Computed values

At the PBE0 level, monoclinic ordered Mg0.5Zn0.5O (No. 8) (P = 6 GPa) shows a calculated smallest direct gap of 4.530 eV. Measurements on Mg0.5Zn0.5O (alloy, P63mc) find a band gap of 4.5 eV (film).

According to HSE06@PBE, GeSi2O6 (C222) (+1.2% biaxial strain in the (100) plane) has a calculated smallest direct gap of 6.604 eV.

According to r2SCAN+SOC, wurtzite aluminum arsenide (No. 186) has a calculated smallest direct gap of 2.169 eV. Measurements on AlAs (zinc blende, F-43m) find a smallest direct gap of 2.9 eV (photoresponse of surface barrier contact).

At the HSE06 level, rhombohedral BiAlO3 (No. 160) shows a calculated smallest direct gap of 4.170 eV.

At the GW (G₀W₀@PBE) level, α-MgH2 (P42/mnm) shows a calculated smallest direct gap of 6.748 eV.

According to r2SCAN, CaMgGe (F-43m) (-2% biaxial strain in the (111) plane) has a calculated smallest direct gap of 1.389 eV.

According to HSE06@PBE, monoclinic AlGaHfMoO8 (No. 8) ((010) biaxial strain, ε = +2.4%) has a calculated smallest direct gap of 3.796 eV.

According to HSE06, w-boron nitride has a calculated smallest direct gap of 9.966 eV. Measurements on BN (hexagonal (h-BN), P63/mmc) find a smallest direct gap of 6.45 eV (film, doped, 300 K, photocurrent excitation spectroscopy).